r²SCAN run on SrLaPt2As2 [P-3m1] (remark: metallic, and in good metals electrons carry most of the heat) finished: κ_e (Wiedemann–Franz, 300 K) = 30 W/m·K, bulk-to-shear modulus ratio = 2.29, longitudinal sound velocity = 3.99 km/s, transverse speed of sound = 2.09 km/s, Debye velocity = 2.34 km/s, θ_D = 244 K, minimum lattice thermal conductivity = 0.56 W/m·K
r²SCAN run on NdPdGe2 [Cmcm, no. 63] (remark: metallic, and in good metals electrons carry most of the heat) finished: κ_e (Wiedemann–Franz, 300 K) = 24 W/m·K, bulk-to-shear modulus ratio = 2.67, longitudinal sound velocity = 4.33 km/s, transverse speed of sound = 2.17 km/s, Debye velocity = 2.43 km/s, θ_D = 265 K, minimum lattice thermal conductivity = 0.64 W/m·K
r²SCAN run on ScHf6N8 [Fm-3m, no. 225] (remark: metallic, and in good metals electrons carry most of the heat) finished: κ_e (Wiedemann–Franz, 300 K) = 44 W/m·K, bulk-to-shear modulus ratio = 1.37, longitudinal sound velocity = 6.66 km/s, transverse speed of sound = 4.05 km/s, Debye velocity = 4.47 km/s, θ_D = 581 K, minimum lattice thermal conductivity = 1.6 W/m·K
r²SCAN run on Ca2Pd2Ge [Fdd2, no. 43] (remark: metallic, and in good metals electrons carry most of the heat) finished: κ_e (Wiedemann–Franz, 300 K) = 9.9 W/m·K, bulk-to-shear modulus ratio = 2.51, longitudinal sound velocity = 4.21 km/s, transverse speed of sound = 2.14 km/s, Debye velocity = 2.40 km/s, θ_D = 258 K, minimum lattice thermal conductivity = 0.61 W/m·K
r²SCAN run on TiMoP2 [P-3m1, no. 164] (remark: metallic, and in good metals electrons carry most of the heat) finished: electronic thermal conductivity at 300 K from the Wiedemann–Franz law (PBEsol) = 25 W/m·K, bulk-to-shear modulus ratio = 1.47, longitudinal sound velocity = 7.67 km/s, transverse speed of sound = 4.58 km/s, Debye velocity = 5.07 km/s, θ_D = 615 K, minimum lattice thermal conductivity = 1.6 W/m·K
r²SCAN run on Fe3Ni20B6 [Fm-3m, no. 225] (remark: metallic, and in good metals electrons carry most of the heat) finished: electronic thermal conductivity at 300 K from the Wiedemann–Franz law (PBEsol) = 35 W/m·K, bulk-to-shear modulus ratio = 2.48, longitudinal sound velocity = 6.67 km/s, transverse speed of sound = 3.42 km/s, Debye velocity = 3.83 km/s, θ_D = 536 K, minimum lattice thermal conductivity = 1.7 W/m·K
r²SCAN run on Ti3VGe2C2 [P3m1, no. 156] (remark: metallic, and in good metals electrons carry most of the heat) finished: κ_e (Wiedemann–Franz, 300 K) = 19 W/m·K, bulk-to-shear modulus ratio = 1.48, longitudinal sound velocity = 7.46 km/s, transverse speed of sound = 4.45 km/s, Debye velocity = 4.92 km/s, θ_D = 625 K, minimum lattice thermal conductivity = 1.7 W/m·K
r²SCAN run on Ca2Rh3Si5 [C2/c, no. 15] (remark: metallic, and in good metals electrons carry most of the heat) finished: κ_e (Wiedemann–Franz, 300 K) = 6.8 W/m·K, bulk-to-shear modulus ratio = 2.02, longitudinal sound velocity = 6.48 km/s, transverse speed of sound = 3.53 km/s, Debye velocity = 3.94 km/s, θ_D = 462 K, minimum lattice thermal conductivity = 1.2 W/m·K
r²SCAN run on SrZn2Al2 [P4/mmm, no. 123] (remark: metallic, and in good metals electrons carry most of the heat) finished: κ_e (Wiedemann–Franz, 300 K) = 64 W/m·K, bulk-to-shear modulus ratio = 1.22, longitudinal sound velocity = 5.43 km/s, transverse speed of sound = 3.40 km/s, Debye velocity = 3.75 km/s, θ_D = 408 K, minimum lattice thermal conductivity = 0.91 W/m·K
r²SCAN run on LiRuIn2 [Fm-3m, no. 225] (remark: metallic, and in good metals electrons carry most of the heat) finished: κ_e (Wiedemann–Franz, 300 K) = 65 W/m·K, bulk-to-shear modulus ratio = 2.34, longitudinal sound velocity = 4.50 km/s, transverse speed of sound = 2.35 km/s, Debye velocity = 2.63 km/s, θ_D = 305 K, minimum lattice thermal conductivity = 0.78 W/m·K
r²SCAN run on CaLaSi2 [Cmcm, no. 63] (remark: metallic, and in good metals electrons carry most of the heat) finished: κ_e (Wiedemann–Franz, 300 K) = 15 W/m·K, bulk-to-shear modulus ratio = 1.37, longitudinal sound velocity = 5.36 km/s, transverse speed of sound = 3.26 km/s, Debye velocity = 3.60 km/s, θ_D = 367 K, minimum lattice thermal conductivity = 0.78 W/m·K
r²SCAN run on HfNiP [P-6m2] (remark: metallic, and in good metals electrons carry most of the heat) finished: κ_e (Wiedemann–Franz, 300 K) = 16 W/m·K, bulk-to-shear modulus ratio = 1.89, longitudinal sound velocity = 5.66 km/s, transverse speed of sound = 3.15 km/s, Debye velocity = 3.51 km/s, θ_D = 430 K, minimum lattice thermal conductivity = 1.1 W/m·K
r²SCAN run on Heusler Co2HfSn [Fm-3m, no. 225] (remark: metallic, and in good metals electrons carry most of the heat) finished: electronic thermal conductivity at 300 K from the Wiedemann–Franz law (PBEsol) = 27 W/m·K, bulk-to-shear modulus ratio = 1.84, longitudinal sound velocity = 5.08 km/s, transverse speed of sound = 2.85 km/s, Debye velocity = 3.17 km/s, θ_D = 383 K, minimum lattice thermal conductivity = 0.98 W/m·K
r²SCAN run on PrNiGe3 [Cmmm, no. 65] (remark: metallic, and in good metals electrons carry most of the heat) finished: κ_e (Wiedemann–Franz, 300 K) = 23 W/m·K, bulk-to-shear modulus ratio = 1.42, longitudinal sound velocity = 5.17 km/s, transverse speed of sound = 3.12 km/s, Debye velocity = 3.45 km/s, θ_D = 385 K, minimum lattice thermal conductivity = 0.89 W/m·K
r²SCAN run on MoRu7 [P-6m2, no. 187] (remark: metallic, and in good metals electrons carry most of the heat) finished: κ_e (Wiedemann–Franz, 300 K) = 56 W/m·K, bulk-to-shear modulus ratio = 1.68, longitudinal sound velocity = 6.97 km/s, transverse speed of sound = 4.02 km/s, Debye velocity = 4.46 km/s, θ_D = 554 K, minimum lattice thermal conductivity = 1.5 W/m·K
r²SCAN run on CaLa2Ni2 [Cmmm, no. 65] (remark: metallic, and in good metals electrons carry most of the heat) finished: κ_e (Wiedemann–Franz, 300 K) = 12 W/m·K, bulk-to-shear modulus ratio = 3.02, longitudinal sound velocity = 3.16 km/s, transverse speed of sound = 1.51 km/s, Debye velocity = 1.70 km/s, θ_D = 169 K, minimum lattice thermal conductivity = 0.38 W/m·K
r²SCAN run on L21 Fe2MnSi (remark: metallic, and in good metals electrons carry most of the heat) finished: electronic thermal conductivity at 300 K from the Wiedemann–Franz law (PBEsol) = 8.1 W/m·K, bulk-to-shear modulus ratio = 1.61, longitudinal sound velocity = 7.37 km/s, transverse speed of sound = 4.30 km/s, Debye velocity = 4.77 km/s, θ_D = 642 K, minimum lattice thermal conductivity = 1.8 W/m·K
r²SCAN run on HfMoN [P4/nmm, no. 129] (remark: metallic, and in good metals electrons carry most of the heat) finished: κ_e (Wiedemann–Franz, 300 K) = 47 W/m·K, bulk-to-shear modulus ratio = 1.71, longitudinal sound velocity = 6.27 km/s, transverse speed of sound = 3.59 km/s, Debye velocity = 3.99 km/s, θ_D = 504 K, minimum lattice thermal conductivity = 1.3 W/m·K
r²SCAN run on LaAuGa3 [I4mm] (remark: metallic, and in good metals electrons carry most of the heat) finished: κ_e (Wiedemann–Franz, 300 K) = 33 W/m·K, bulk-to-shear modulus ratio = 2.22, longitudinal sound velocity = 4.02 km/s, transverse speed of sound = 2.13 km/s, Debye velocity = 2.39 km/s, θ_D = 259 K, minimum lattice thermal conductivity = 0.62 W/m·K
r²SCAN run on BaSrAl2Ge2 [P-3m1] (remark: metallic, and in good metals electrons carry most of the heat) finished: κ_e (Wiedemann–Franz, 300 K) = 6.2 W/m·K, bulk-to-shear modulus ratio = 1.29, longitudinal sound velocity = 4.80 km/s, transverse speed of sound = 2.97 km/s, Debye velocity = 3.27 km/s, θ_D = 325 K, minimum lattice thermal conductivity = 0.66 W/m·K
r²SCAN run on hexagonal MoP (remark: metallic, and in good metals electrons carry most of the heat) finished: κ_e (Wiedemann–Franz, 300 K) = 66 W/m·K, bulk-to-shear modulus ratio = 1.58, longitudinal sound velocity = 7.63 km/s, transverse speed of sound = 4.47 km/s, Debye velocity = 4.96 km/s, θ_D = 607 K, minimum lattice thermal conductivity = 1.6 W/m·K [experiment: Debye temperature 573 K (hexagonal WC-type, single crystal, calorimetric, specific heat)]
r²SCAN run on Co4Pt5 [I4/mmm, no. 139] (remark: metallic, and in good metals electrons carry most of the heat) finished: electronic thermal conductivity at 300 K from the Wiedemann–Franz law (PBEsol) = 96 W/m·K, bulk-to-shear modulus ratio = 2.50, longitudinal sound velocity = 4.75 km/s, transverse speed of sound = 2.42 km/s, Debye velocity = 2.72 km/s, θ_D = 339 K, minimum lattice thermal conductivity = 0.94 W/m·K
r²SCAN run on MgRh2Zn [Fm-3m] (remark: metallic, and in good metals electrons carry most of the heat) finished: κ_e (Wiedemann–Franz, 300 K) = 130 W/m·K, bulk-to-shear modulus ratio = 2.19, longitudinal sound velocity = 5.40 km/s, transverse speed of sound = 2.88 km/s, Debye velocity = 3.22 km/s, θ_D = 398 K, minimum lattice thermal conductivity = 1.1 W/m·K
r²SCAN run on pyrite IrO2 (remark: metallic, and in good metals electrons carry most of the heat) finished: κ_e (Wiedemann–Franz, 300 K) = 40 W/m·K, bulk-to-shear modulus ratio = 2.03, longitudinal sound velocity = 6.46 km/s, transverse speed of sound = 3.52 km/s, Debye velocity = 3.93 km/s, θ_D = 548 K, minimum lattice thermal conductivity = 1.7 W/m·K
r2SCAN+rVV10 run on Ba2Bi3 [Immm, no. 71] (remark: metallic, and in good metals electrons carry most of the heat) finished: electron thermal conductivity at 300 K via the Wiedemann–Franz relation (PBEsol including spin–orbit interaction) = 8.9 W/m·K, bulk-to-shear modulus ratio = 2.02, longitudinal sound velocity = 2.81 km/s, transverse speed of sound = 1.53 km/s, Debye velocity = 1.71 km/s, θ_D = 151 K, minimum lattice thermal conductivity = 0.29 W/m·K
r²SCAN run on Cu3Al [I4/mmm, no. 139] (remark: metallic, and in good metals electrons carry most of the heat) finished: κ_e (Wiedemann–Franz, 300 K) = 160 W/m·K, bulk-to-shear modulus ratio = 3.59, longitudinal sound velocity = 5.26 km/s, transverse speed of sound = 2.37 km/s, Debye velocity = 2.67 km/s, θ_D = 347 K, minimum lattice thermal conductivity = 1.1 W/m·K
r²SCAN run on antiperovskite Ti3InC [Pm-3m] (remark: metallic, and in good metals electrons carry most of the heat) finished: κ_e (Wiedemann–Franz, 300 K) = 17 W/m·K, bulk-to-shear modulus ratio = 1.60, longitudinal sound velocity = 6.97 km/s, transverse speed of sound = 4.07 km/s, Debye velocity = 4.52 km/s, θ_D = 543 K, minimum lattice thermal conductivity = 1.4 W/m·K
r²SCAN run on Sc3AlO [Pm-3m] (remark: metallic, and in good metals electrons carry most of the heat) finished: κ_e (Wiedemann–Franz, 300 K) = 23 W/m·K, bulk-to-shear modulus ratio = 1.55, longitudinal sound velocity = 7.58 km/s, transverse speed of sound = 4.46 km/s, Debye velocity = 4.95 km/s, θ_D = 576 K, minimum lattice thermal conductivity = 1.4 W/m·K
r²SCAN run on monoclinic CoGe (remark: metallic, and in good metals electrons carry most of the heat) finished: κ_e (Wiedemann–Franz, 300 K) = 49 W/m·K, bulk-to-shear modulus ratio = 1.77, longitudinal sound velocity = 5.93 km/s, transverse speed of sound = 3.37 km/s, Debye velocity = 3.75 km/s, θ_D = 475 K, minimum lattice thermal conductivity = 1.3 W/m·K [experiment: CoGe (P213): Debye temperature 403 K (calorimetric, T^3 term of the low-temperature heat capacity)]
r²SCAN run on YNi2Al3 [P6/mmm, no. 191] (remark: metallic, and in good metals electrons carry most of the heat) finished: κ_e (Wiedemann–Franz, 300 K) = 50 W/m·K, bulk-to-shear modulus ratio = 1.57, longitudinal sound velocity = 6.70 km/s, transverse speed of sound = 3.93 km/s, Debye velocity = 4.36 km/s, θ_D = 519 K, minimum lattice thermal conductivity = 1.3 W/m·K
r²SCAN run on TiAlSi [Cmcm, no. 63] (remark: metallic, and in good metals electrons carry most of the heat) finished: κ_e (Wiedemann–Franz, 300 K) = 52 W/m·K, bulk-to-shear modulus ratio = 1.29, longitudinal sound velocity = 8.24 km/s, transverse speed of sound = 5.09 km/s, Debye velocity = 5.61 km/s, θ_D = 679 K, minimum lattice thermal conductivity = 1.7 W/m·K
r²SCAN run on SrNiRuGe2 [I-4m2] (remark: metallic, and in good metals electrons carry most of the heat) finished: κ_e (Wiedemann–Franz, 300 K) = 37 W/m·K, bulk-to-shear modulus ratio = 1.49, longitudinal sound velocity = 4.68 km/s, transverse speed of sound = 2.79 km/s, Debye velocity = 3.09 km/s, θ_D = 347 K, minimum lattice thermal conductivity = 0.81 W/m·K